First-principles data

In₂GaP₃ (No. 44), uniaxial strain ε = +0.75% along [100] by PBE+SOC -> conduction-band effective mass 0.08 mₑ
trigonal Te (No. 154), uniaxial strain ε = -1.6% along [11̄00] by SevenNet-l3i5 (machine-learned potential) -> V/N 35.3 Å^3/atom; vs expt.: unstrained Te (P3221): volume = 33.77 Å³/atom (diffraction)